Computed values

double perovskite Ba2ScNbO6 by DFT-HSE06 -> calculated minimum vertical gap between the valence and conduction bands 4.28 eV, calculated fundamental gap including spin–orbit effects 4.26 eV, mass per unit volume 6.09 g/cm^3, energy relative to competing phases -74 meV per atom
SmMoN3 (space group R3c) by DFT-HSE06 (remark: 4f levels left out) -> calculated minimum vertical gap between the valence and conduction bands 2.41 eV, calculated fundamental gap including spin–orbit effects 2.05 eV
SnO2 (space group Pnma) by DFT-HSE06 -> calculated minimum vertical gap between the valence and conduction bands 3.08 eV, calculated fundamental gap including spin–orbit effects 3.08 eV [lab value: SnO2 (P42/mnm): band gap = 3.5 eV (n-type electrode), band gap = 3.7 eV (n-type)]
Y2BiGaO7 (space group P-1) by DFT-HSE06 -> calculated minimum vertical gap between the valence and conduction bands 3.53 eV
K2Ta2MoTeO12 (space group C2) by DFT-HSE06 -> calculated minimum vertical gap between the valence and conduction bands 4.26 eV, mass per unit volume 5.18 g/cm^3, energy relative to competing phases 19 meV per atom
ZnSnP2 (space group R3m) by r²SCAN+rVV10 -> calculated minimum vertical gap between the valence and conduction bands 0.14 eV, calculated fundamental gap including spin–orbit effects 0.13 eV [lab value: ZnSnP2 (chalcopyrite, I-42d): band gap = 1.45 eV (300 K, direct, undoped)]
B4As3S4 (space group P-3) by DFT-HSE06 -> calculated minimum vertical gap between the valence and conduction bands 2.18 eV
CaAl2S4 (space group Pnma) by DFT-HSE06 -> calculated minimum vertical gap between the valence and conduction bands 3.89 eV [lab value: CaAl2S4 (Fddd): optical gap = 4.83 eV (at 13 K, by optical absorption, on a single crystal)]